Calculated properties

With PET-OMat-S (machine-learned potential), we obtain for NbNi2Si3 (R3m) an elastic stiffness constant C44 of 63.78 GPa, a ν (Hill average) of 0.318, a speed of sound (longitudinal, polycrystalline) of 6.548 km s⁻¹, an isotropic aggregate V_S of 3.384 km s⁻¹ and a θ_D^el of 464.1 K.

With r²SCAN, we obtain for orthorhombic VNbO₄ (Cmmm) a formation energy per atom of -2.82 eV per atom.

With GGA-PBEsol, we obtain for orthorhombic ordered Ta₀.₅Nb₀.₅RuNi₂ (Pmm2) an average DOS within approximately ±0.2 eV of the Fermi level of 0.684 states/eV per atom.

Calculations on tetragonal ZnMnSi (P4/nmm) with r²SCAN (remark: not the ground state) yield a ρ of 5.978 g/cm^3, an average nearest-neighbor distance ⟨d_NN⟩ of 2.449 Å, a length of lattice vector a of 3.722 Å, a cell length c of 5.951 Å and a mean Zn-site bond distance (CN = 9) of 2.637 Å.

Calculations on hexagonal Y₂Co₆Al₃B (P-6m2) (-1% axial strain in the [0001] direction) with HSE (remark: doubtful) yield a cell volume per atom of 14.7 Å³ per atom.

With PET-OMat-S (machine-learned potential), we obtain for monoclinic TiNbAl₆ (C2/m) a formation energy per atom of -0.41 eV per atom.

Calculations on monoclinic Fe₂Co₅Ni₅ (C2/m) (+1% isotropic strain within the (010) plane) with BEEF-vdW yield a net magnetization of 1.37 μB/atom.

With MACE-MPA-0 (machine-learned potential), we obtain for Sc8Te3Se (Amm2) a cell volume per atom of 22.0 Å³ per atom.

Calculations on tetragonal ZrNiGe (P4/nmm) with r²SCAN yield an average DOS within approximately ±0.2 eV of the Fermi level of 0.484 states/eV per atom.

Calculations on rhombohedral PuB₂C (R-3m) (+4.5% biaxial strain parallel to (10-10), zero out-of-plane strain) with r²SCAN yield a calculated band gap of 0.00 eV. Measurements on unstrained PuB2C (R-3m) find a band gap of 0 eV (a metal, no gap).

Calculations on TiIr (Pm-3m) with AM05 yield a calculated band gap of 0.00 eV. When TiIr (phase not stated) is measured, the band gap is 0 eV (a metal, no gap).

Calculations on tetragonal CrMoS₄Cl (P4/nmm) with PBEsol+DMFT yield a calculated band gap of 0.00 eV.

With HSE, we obtain for orthorhombic LaZnGa (Imma) (remark: doubtful: it includes the strain energy of another functional's geometry) a formation energy per atom of -0.54 eV per atom.

With GGA-PBEsol, we obtain for tetragonal Mo₃Cr₂ (P4/mmm) (-1.2% axial strain in the [001] direction) a cell volume per atom of 13.6 Å³ per atom.

Calculations on trigonal CaBAsO₅ (P3₁21) with HSE yield a formation energy per atom of -2.29 eV per atom.

With GGA-PBEsol, we obtain for monoclinic ZrV₂Te₄ (C2/m) (remark: not the ground state) a formation energy per atom of -0.47 eV per atom.

With r²SCAN, we obtain for monoclinic Zr₄Au (C2/m) a formation energy per atom of -0.23 eV per atom.

Calculations on tetragonal CaCdMo₂O₈ (I-4) with GGA-PBEsol yield an elastic stiffness constant C33 of 131.4 GPa, an elastic stiffness constant C44 of 23.39 GPa, a median optical excitation energy of 6.932 eV, a ν (Hill average) of 0.355, a speed of sound (longitudinal, polycrystalline) of 5.011 km s⁻¹ and an isotropic aggregate V_S of 2.377 km s⁻¹.

Calculations on VO (R-3m) (started as C2/m) with HSE yield a formation energy per atom of -1.71 eV per atom. Experimentally, VO (face-centred cubic, Fm-3m) has a formation enthalpy of -431.8 kJ/mol, or -2.238 eV/atom (298 K).

With PET-OMat-S (machine-learned potential), we obtain for hexagonal Mg₄PtPdGe₂ (P-6m2) a softest optical mode frequency at q = 0 (negative if unstable) of 65.75 cm^-1.

Calculations on monoclinic PbN₃Cl (P2₁/m) with r²SCAN (remark: doubtful) yield an electron effective mass m* of 0.71 m_0.

Calculations on cubic CsRbNaYCl₆ (F-43m) (-0.8% isotropic strain within the (001) plane) with GGA-PBEsol yield an E_strain of 0.788 meV atom⁻¹ and a mean in-plane stress (negative in compression) of -0.424 GPa.

With r²SCAN, we obtain for wurtzite cadmium monoxide a cell volume per atom of 16.4 Å³ per atom. Measurements on CdO (Fm-3m) find a volume of 12.94 Å³/atom (diffraction).

Calculations on cubic FeAu (Pm-3m) with DFT-LDA (remark: not the ground state; doubtful: it includes the strain energy of another functional's geometry) yield a formation energy per atom of 0.36 eV per atom.